First-principles data

When AlNiMoTa (space group F$\bar{4}$3m, no. 216) is calculated with WC, the electronic DOS in a window of about ±0.2 eV centered on the Fermi energy is 0.489 states/eV per atom and the ⟨v$_F$⟩ is 2.336 10⁵ m/s.
We ran r2SCAN on Ta2NbRu3 (space group P4/mmm) and found that its cell length a is 3.067 Å, its lattice constant c is 10.16 Å, its theoretical density is 13.16 g/cm³, its nearest-neighbor distance averaged over all atoms is 2.695 Å, its shortest Ru–X distance (X in the first shell) is 2.635 Å and its distance from Ru to its farthest first-shell neighbor is 3.178 Å.
When PdRu (space group P-3m1) is calculated with r2SCAN+SOC, the electronic DOS in a window of about ±0.2 eV centered on the Fermi energy is 1.271 states/eV per atom.
When MgCaSb$_2$ (space group I4/mmm, no. 139) is calculated with PBEsol, the cell length a is 4.370 Å, the lattice constant c is 22.36 Å, the theoretical density is 4.791 g/cm³ and the nearest-neighbor distance averaged over all atoms is 3.033 Å.
When α-PbO (space group P4/nmm) (+4.5% shear strain between [100] and [001]) is calculated with r2SCAN+rVV10, the strain energy is 2.679 meV atom⁻¹ and the τ is 0.962 GPa.
We ran PET-MAD-S 1.6 (machine-learned potential) on magnesium orthosilicate (Mg$_2$SiO$_4$) (space group P$\bar{3}$m1, no. 164) (under biaxial strain of -0.8% in the (0001) plane) and found that its strain energy is 1.062 meV atom⁻¹ and its average in-plane stress (tensile positive) is -2.059 GPa.
When Ni$_3$Co$_2$W$_2$ (space group Cmmm, no. 65) is calculated with r2SCAN+rVV10 (remark: doubtful: it includes the strain energy of another functional's geometry), the E$_{form}$ is 0.13 eV/atom.
We ran MACE-MPA-0 (machine-learned potential) on RbScGaF7 (space group Amm2) (-1.2% uniaxial strain along [001]) and found that its volume per atom is 14.0 Å3/atom.
When Pb2SnZnTe4 (space group R-3m) is calculated with SevenNet-0 (machine-learned potential), the E$_{form}$ is -0.34 eV/atom.
When W<sub>2</sub>TiMoTe<sub>8</sub> (space group P3m1) ([1-100] axis strained uniaxially by -1.6%) is calculated with r2SCAN+rVV10, the cell length a is 3.552 Å, the lattice constant c is 28.39 Å, the theoretical density is 8.121 g/cm³, the nearest-neighbor distance averaged over all atoms is 2.727 Å, the shortest Mo–X distance (X in the first shell) is 2.719 Å and the distance from Mo to its farthest first-shell neighbor is 2.733 Å.
We ran PET-OMat-S (machine-learned potential) on BiGd$_2$O$_2$ (space group I4/mmm, no. 139) (sheared by +1.5% between the [001] and [100] axes) and found that its strain energy is 0.341 meV atom⁻¹ and its τ is 0.354 GPa.
When C$_5$H$_9$NO$_3$S (space group P1, no. 1) is calculated with HSE06+D3(BJ) (remark: without LO-TO splitting), the highest-frequency Γ mode without LO–TO splitting is 3557 cm⁻¹. In the lab, it shows a highest zone-centre phonon of 3390 cm⁻¹ (FTIR).
We ran PBEsol on Cu$_9$PtIr$_2$Ni$_3$ (space group Cm, no. 8) and found that its E$_{form}$ is 0.04 eV/atom.
When Mg$_4$SSe$_2$Te (space group I$\bar{4}$2m, no. 121) is calculated with r2SCAN-L, the conduction-band effective mass is 0.24 m0.
We ran LDA on InAlN2 (space group Pca21) (on the lattice of GaAlN2) and found that its computed band gap is 2.23 eV. In the lab, Al0.5In0.5N (alloy, wurtzite, P63mc) shows an optical gap of 2.56 eV (film, sputtered on sapphire, degenerate n-type 10^20-10^21 cm-3, Burstein-Moss shifted).
We ran HSE06 on CoHgCsH$_6$ (space group P312, no. 149) (under an applied pressure of 3 GPa) (remark: doubtful) and found that its conduction-band effective mass is 1.36 m0.
We ran HSE06 on Pb$_2$TiLiO$_6$ (space group R3, no. 146) (uniaxial strain ε = -1.5% along [1$\bar{1}$00]) and found that its electronic DOS in a window of about ±0.2 eV centered on the Fermi energy is 0.184 states/eV per atom.
We ran PET-OMat-S (machine-learned potential) on strontium nitride chloride (Sr$_2$NCl) (space group R$\bar{3}$m, no. 166) (cell parameters taken from Ca$_2$NCl) and found that its lowest optical-branch frequency at the BZ center (negative for an imaginary mode) is 135.5 cm⁻¹.
When CsZnP (space group P-6m2) (-2.4% uniaxial strain along [1-100], other dimensions held) is calculated with PBEsol, the harmonic mean of the directional hole effective masses is 0.259 m0, the strain energy is 5.332 meV atom⁻¹ and the uniaxial tensile stress (negative in compression) is -2.548 GPa.
We ran PET-OMAD-S (machine-learned potential) on Al$_2$Ga$_6$P$_5$Sb$_3$ (space group R3m, no. 160) and found that its volume per atom is 23.2 Å3/atom.
We ran r2SCAN on Rb3AgNa2Li2Te4 (space group Fmm2) and found that its computed smallest direct gap is 1.368 eV.
When HfTi$_3$C$_4$ (space group Cmmm, no. 65) (-3% biaxial strain in (001), no Poisson relaxation) is calculated with LDA, the electronic DOS in a window of about ±0.2 eV centered on the Fermi energy is 0.149 states/eV per atom.
We ran r2SCAN on RuMoSi (space group P$\bar{6}$m2, no. 187) and found that its C$_{13}$ is 106.0 GPa, its C$_{33}$ is 499.1 GPa, its C$_{44}$ is 81.25 GPa, its Poisson's ratio ν$_H$ in the Hill approximation is 0.342, its polycrystalline longitudinal sound velocity is 6.630 km s⁻¹ and its polycrystalline transverse sound velocity is 3.246 km s⁻¹.
We ran HISS on Sr2MnGe2OS6 (space group P-421m) (spins ferromagnetic) and found that its magnetic moment is 0.42 μB per atom.
When Ru$_6$FeW (space group P4/mmm, no. 123) (sheared by +3.38% between the [001] and [110] axes) is calculated with PBEsol (remark: not the ground state), the electronic DOS in a window of about ±0.4 eV centered on the Fermi energy is 1.124 states/eV per atom, the largest single-site spin moment (m$_{max}$) is 1.778 μ_B, the strain energy is 10.25 meV atom⁻¹ and the τ is 7.286 GPa.
When GaLiGeO$_4$ (space group I$\bar{4}$, no. 82) is calculated with PBEsol, the isotropic shear modulus μ (Hill approximation) is 31.36 GPa, the polycrystalline Young's modulus (Hill) is 79.90 GPa, the C$_{11}$ is 74.04 GPa, the C$_{12}$ is 37.66 GPa and the C$_{13}$ is 56.66 GPa.
We ran MACE-MPA-0 (machine-learned potential) on In$_2$CuLiSe$_4$ (space group I$\bar{4}$2m, no. 121) and found that its B$_0$ is 39 GPa.
When AgCuY$_2$Se$_4$ (space group Pm, no. 6) (under biaxial strain of -1.2% in the (001) plane) is calculated with PBEsol (remark: doubtful), the conduction-band effective mass is 0.71 m0.
When Co$_3$WMo (space group Cc, no. 9) is calculated with EAM (force field), the lowest optical-branch frequency at the BZ center (negative for an imaginary mode) is 58.55 cm⁻¹.
We ran r2SCAN+SOC on Ga$_2$Y$_3$SiGe (space group Cm, no. 8) and found that its electronic DOS in a window of about ±0.2 eV centered on the Fermi energy is 0.489 states/eV per atom.
We ran AM05 on CuBaSO (space group Pmmm, no. 47) (uniaxial strain ε = -1.5% along [001]) and found that its electronic DOS in a window of about ±0.2 eV centered on the Fermi energy is 0.413 states/eV per atom and its ⟨v$_F$⟩ is 4.370 10⁵ m/s.
When C$_6$H$_8$N$_2$O$_2$ (space group P2$_1$/c, no. 14) (under biaxial strain of -1.2% in the (001) plane) is calculated with r2SCAN+D3(BJ), the conduction-band effective mass is 2.68 m0.